## InNaO (P4/mmm, #123)
SevenNet-l3i5 (machine-learned potential) results
V/N: 17 Å³ per atom

## potassium tetrafluoroaurate (KAuF₄) (I4/mcm, #140)
SevenNet-l3i5 (machine-learned potential) results
V/N: 18 Å³ per atom
expt.: volume = 17.01 Å³/atom (diffraction)